Task: estimate the GFN1-xTB (tight binding) result for ZrTi7S8 (P-6m2).
Answer: density of states within about 0.4 eV of the Fermi level 2.680 states/eV per atom

Task: estimate the DFT-r2SCAN result for BiTiF₆ (R3̄) (+0.75% uniaxial strain along [0001]).
Answer: volume 15.4 Å³/atom

Task: estimate the PET-OMat-S (machine-learned potential) result for Sr₂PdAl (R3m) (remark: without LO-TO splitting).
Answer: top optical phonon 269 cm-1

Task: estimate the DFT (LDA) result for MoRuCo (Amm2).
Answer: density of states within about 0.2 eV of the Fermi level 1.006 states/eV per atom

Task: estimate the PET-OMat-S (machine-learned potential) result for MnRuBr₆ (C2/m) (remark: doubtful: it includes the strain energy of another functional's geometry).
Answer: energy of formation -0.56 eV/atom

Q: What does DFT-HSE06 give for AgCuCdSiS4 (I-4)?
A: The volume is 20.9 Å³/atom.

Task: estimate the WC result for Cu₈Ga (I4/mmm).
Answer: density of states within about 0.2 eV of the Fermi level 0.322 states/eV per atom

Q: What does DFT-r2SCAN give for ZrNiGe (Pnma) (+2% uniaxial strain along [010], other dimensions held)?
A: The density of states within about 0.4 eV of the Fermi level is 0.464 states/eV per atom, the energy relative to the unstrained cell is 4.782 meV/atom and the uniaxial stress, positive in tension is 4.933 GPa.

Task: estimate the DFT-PBEsol result for KCN (R3m).
Answer: energy of formation -0.19 eV/atom
Experimentally, KCN (Fm-3m) has a formation enthalpy of -113 kJ/mol (298 K).

Q: What does rev-vdW-DF2 give for SiH₄ (C2/c) (at 8 GPa)?
A: The onset of strong absorption (10 per μm) is 5.705 eV, the reflectance at 589 nm is 12.45 %, the refractive index at 589 nm is 2.091, the extinction coefficient at 589 nm is 0.000, the refractive index at 193 nm is 3.484 and the extinction coefficient at 193 nm is 1.163.

Q: What does DFT-HSE06 give for Sn2Si5C (I-4) (+3.6% biaxial strain in the (001) plane)?
A: The computed smallest direct gap is 0.559 eV.

Task: estimate the DFT-PBEsol result for U3ReO12 (Im-3m) (remark: doubtful).
Answer: density of states within about 0.4 eV of the Fermi level 0.897 states/eV per atom and spin polarisation near the Fermi level 13.66 %

Task: estimate the CAM-B3LYP result for KZnN₃O₆ (R3).
Answer: computed smallest direct gap 7.581 eV

Task: estimate the MVS result for Hg₂GeSiAs₄ (Fmm2).
Answer: density of states within about 0.2 eV of the Fermi level 0.032 states/eV per atom

Task: estimate the HSE06+D3 result for C18H22Al2O4Se2 (P-1) (at 1 GPa).
Answer: volume 10.2 Å³/atom
Experiment gives C18H22Al2O4Se2 (P-1) at ambient pressure a volume of 11.39 Å³/atom (163 K, diffraction).

Task: estimate the N12 result for KBaBi (P-62m).
Answer: bulk modulus 19 GPa